Simulation summary

Task: estimate the HSE06@PBE result for GaIn2N3 (P-3m1) (-2% biaxial strain in the (0001) plane).
Answer: calculated bandgap 1.65 eV

Q: What does HSE06 give for GaAuZr (F-43m)?
A: The calculated bandgap is 0.92 eV.

Q: What does AM05 give for La2CP3 (Imm2) (on the lattice of La2B3C)?
A: The calculated bandgap is 0.00 eV.

Task: estimate the WC result for SrS3 (P-421m).
Answer: calculated bandgap 1.39 eV

Q: What does HSE06 give for InTi3B4 (Pmmm)?
A: The calculated bandgap is 0.00 eV.

Task: estimate the SCAN result for ordered GaP0.8Sb0.2 (R3m) (remark: doubtful: the gap is so narrow that the bands may be crossed or inverted).
Answer: calculated bandgap 0.05 eV

Task: estimate the HISS result for cubic spinel zinc germanate.
Answer: calculated bandgap 4.59 eV
Measurements on Zn2GeO4 (R-3) find a band gap of 4.68 eV.

Q: What does PBEsol give for Cd6S4TeSe (Cm)?
A: The calculated bandgap is 0.86 eV.

Task: estimate the HSE12s result for Bi3YO4Se2 (Amm2) (-0.5% biaxial strain in the (001) plane).
Answer: calculated bandgap 2.18 eV

Q: What does GW (G0W0@r²SCAN) give for orthorhombic-II hafnia (+2.4% biaxial strain in the (001) plane, other dimensions held)?
A: The calculated bandgap is 4.90 eV.
In the lab, HfO2 (phase not stated) shows a band gap of 6.0 eV (gate oxide).

Q: What does optPBE-vdW give for barium dititanate (BaTi2O5) (C2)?
A: The calculated bandgap is 2.15 eV.
In experiments on it, the band gap is 3.4 eV (single crystal, optical absorption edge).

Q: What does HSE06 give for Zn2CdBeTe4 (Cm)?
A: The calculated bandgap is 2.27 eV.

Task: estimate the HISS result for SbSO (I4/mmm) (+1% uniaxial strain along [110]) (remark: doubtful).
Answer: calculated bandgap 0.60 eV

Q: What does PBEsol give for AuIrBa2N (P4/mmm)?
A: The calculated bandgap is 0.00 eV.

Q: What does HSE06 give for Sc2SrSe4 (Fd-3m)?
A: The calculated bandgap is 2.68 eV.

Task: estimate the HSE06+D3(BJ) result for Bi2S2Se (R-3m) (+1.6% uniaxial strain along [1-100], other dimensions held).
Answer: calculated bandgap 1.21 eV